| Formula | Symmetry | Case | Functional | Result | lab value |
|---|---|---|---|---|---|
| LaBr2 | R3m | -1.2% biaxial strain in the (0001) plane | rVV10 | V/N 33 Å³/atom | unstrained LaBr2 (P63/mmc): volume 33.71 Å³/atom (diffraction) |
| KNa2TlBr4 | P2/m | - | PET-OMat-S+D3(BJ) (machine-learned potential) | V/N 31 Å³/atom | - |
| GaBP2 | P-4m2 | +1.2% biaxial strain in the (110) plane | GW (G0W0 from PBE) | calculated minimum direct band gap 1.427 eV | - |
| Ba2SnI6 | C2/m | - | rVV10 | V/N 46 Å³/atom | - |